Q: What does PBE0@PBE give for Li$_4$GeO$_4$ in Cmcm, orthorhombic?
A: The computed smallest direct gap is 6.864 eV.

Q: What does PET-OMat-S (machine-learned potential) give for BaEuNi$_4$P$_4$ in C2/m, monoclinic (-1.2% isotropic strain within the (100) plane)?
A: The volume is 17.2 Å³/atom.

Task: estimate the PBE result for ScAl3N4 in Pm.
Answer: mean electron mass 0.32 m_e

Task: estimate the PET-OMat-S (machine-learned potential) result for B20 MnSi.
Answer: volume 11.6 Å³/atom
In the lab, MnSi (P213) shows a volume of 11.82 Å³/atom (diffraction).

Task: estimate the r2SCAN result for MoReS$_2$Te$_2$ in Imm2, orthorhombic (+2.4% isotropic strain within the (001) plane) (remark: doubtful: the average over energy may be far from the value at the Fermi level itself, and can even change the other way).
Answer: density of states within about 0.4 eV of the Fermi level 0.413 states/eV per atom

Q: What does LDA give for MgGeO$_2$ in Cmc2$_1$, orthorhombic?
A: The hole mass (harmonic mean over directions) is 0.957 m_e.

Q: What does r2SCAN give for Pb$_3$Ti$_2$SnO$_9$ in P4/mmm, tetragonal (under 3 GPa pressure)?
A: The lattice constant a is 3.974 Å, the lattice constant c is 11.87 Å, the density is 8.680 g/cm³, the mean distance to the nearest neighbour is 2.123 Å, the shortest distance from Pb to its first shell of neighbours is 2.763 Å and the longest distance from Pb to its first shell of neighbours is 2.874 Å.

Q: What does PBEsol give for In5AlP6 in P-4m2 (at 1.5 GPa)?
A: The computed band gap is 1.00 eV.

Task: estimate the rVV10 result for Be in Im-3m.
Answer: computed band gap 0.00 eV
Experimentally, Be (P63/mmc) has a band gap of 0 eV (a metal, no gap).

Q: What does PBEsol give for BeCdSeTe in P3m1?
A: The lowest optical phonon at the zone centre (negative if imaginary) is 48.17 cm⁻¹.

Q: What does rigid-ion Morse (force field) give for orthorhombic-I ZrO$_2$ in Pbca, orthorhombic?
A: The energy relative to the fluorite structure is -5.64 meV/atom.

Task: estimate the PBE result for a sheet of WS2 (+1.5% uniaxial strain along a shortest lattice vector).
Answer: transverse strain in the plane -0.212 %

Q: What does PET-MAD-S 1.6 (machine-learned potential) give for TiS$_2$ in P4$_2$/nmc, tetragonal (under 8 GPa pressure)?
A: The lowest optical phonon at the zone centre (negative if imaginary) is -118.8 cm⁻¹.

Q: What does GW (G0W0 from PBE) give for MgZn$_2$O$_3$ in P-3m1, trigonal (+3% isotropic strain within the (0001) plane)?
A: The computed band gap is 3.14 eV.
In the lab, MgZn2O3 (alloy, P63mc) shows a band gap of 3.99 eV (film, optical transmission).

Task: estimate the PET-OMat-S (machine-learned potential) result for Ag$_3$Cu$_2$NiSn$_2$ in Amm2, orthorhombic (-1.5% isotropic strain within the (010) plane).
Answer: volume 16.6 Å³/atom

Task: estimate the PBEsol result for MgHfSi in P6$_3$/mmc, hexagonal.
Answer: lowest optical phonon at the zone centre (negative if imaginary) 88.42 cm⁻¹